Simulation summary

[BLYP+D3(BJ)+SOC] SbAsP6 [R3]: calculated band gap E_g = 0.59 eV
[DFT (PBEsol)] MgCdS2 [Pc]: calculated band gap E_g = 1.77 eV
[hybrid DFT (HSE06)] zinc metastannate (ZnSnO₃) [#155]: calculated band gap E_g = 3.02 eV [expt.: ZnSnO3 (phase not stated): band gap = 3.5 eV (1e+20 carriers per cm³)]
[hybrid DFT (HSE06)] Ta₃MoSiP₃ [#38]: calculated band gap E_g = 0.00 eV
[WC] Na₂K₂SSe [#99]: calculated band gap E_g = 1.49 eV
[WC] rock-salt magnesium selenide [#225], at 1.5 GPa: calculated band gap E_g = 1.84 eV [expt.: MgSe (zinc blende, F-43m) at ambient pressure: band gap = 4.05 eV (300 K)]
[hybrid DFT (HSE06)] beta-silver aluminum oxide, +4.5% axial strain along [001] at fixed cross-section: calculated band gap E_g = 2.35 eV [expt.: unstrained AgAlO2 (Pna21): band gap = 2.95 eV (powder)]
[DFT (LDA)] LaHfNbO₆ (lanthanum hafnium niobium oxide) [#163], (0001) in-plane biaxial strain of -0.5%: calculated band gap E_g = 3.82 eV
[hybrid DFT (HSE06)] Ag₂ZnCl₄ (silver zinc chloride) [#121]: calculated band gap E_g = 3.93 eV
[hybrid DFT (HSE06)] AuIn₂AsTe₂ [#119]: calculated band gap E_g = 0.00 eV
[PBEsol+D3(BJ)] sulfurous dichloride (SOCl₂) [#11]: calculated band gap E_g = 3.09 eV
[DFT (PBEsol)] CuAg₃ intermetallic [#221]: calculated band gap E_g = 0.00 eV
[DFT (PBEsol)] Ga₂PBi [#115], same cell size and shape as Ga₂PSb: calculated band gap E_g = 0.00 eV
[hybrid DFT (HSE06)] lithium aluminum telluride (LiAlTe₂) [#164]: calculated band gap E_g = 1.14 eV
[hybrid DFT (HSE06)] SiSeH₂ [#8]: calculated band gap E_g = 2.54 eV
[DD-RSH-CAM] RbIrS2 [R-3m]: calculated band gap E_g = 2.69 eV
[DFT (r2SCAN)] Mg₃Cd₅S₈ (magnesium cadmium sulfide) [#160]: calculated band gap E_g = 2.11 eV
[MS-B86bl] CaRhN (calcium rhodium nitride) [#131]: calculated band gap E_g = 0.00 eV
[hybrid DFT (HSE06)] SnZrF₆ (tin zirconium fluoride) [#225]: calculated band gap E_g = 5.67 eV
[hybrid DFT (HSE06)] NbMoIr₂Al₄ intermetallic [#115]: calculated band gap E_g = 0.00 eV
[hybrid DFT (HSE06)] HfRuIrAl intermetallic [#216], uniaxially strained by +1% along [111]: calculated band gap E_g = 0.57 eV
[r²SCAN+SOC] GaIn3As4 [P2/m], at 6 GPa: calculated band gap E_g = 0.00 eV [expt.: In0.75Ga0.25As (alloy, F-43m) at ambient pressure: band gap = 0.57 eV (12 K, band-to-band photoluminescence peak)]
[hybrid DFT (HSE06)] NbNi₂Mg intermetallic [#123], same cell size and shape as NbNi₂In: calculated band gap E_g = 0.00 eV
[DFT (r2SCAN)] BaBi intermetallic [#187]: calculated band gap E_g = 0.00 eV
[HISS] Sc₃LaAl₈ intermetallic [#156]: calculated band gap E_g = 0.00 eV
[WC] ZrPdNiSi₂ (zirconium palladium nickel silicide) [#119]: calculated band gap E_g = 0.00 eV
[DFT (PBEsol)] LaPbSOCl [#6]: calculated band gap E_g = 2.35 eV
[DFT (PBEsol)] Au3In2Sn [R32]: calculated band gap E_g = 0.00 eV
[hybrid DFT (HSE06)] Be2GeTiP4 [I-4]: calculated band gap E_g = 1.48 eV
[DFT (r2SCAN)] Sr₂Ca₂SiGeO₈ [#5]: calculated band gap E_g = 4.51 eV
[DFT (PBEsol)] titanium orthosilicate (TiSiO₄) [#65], [010]–[001] shear strain: +3%: calculated band gap E_g = 1.04 eV
[DFT (r2SCAN)] Cu₇Ge (copper germanide) [#225]: calculated band gap E_g = 0.00 eV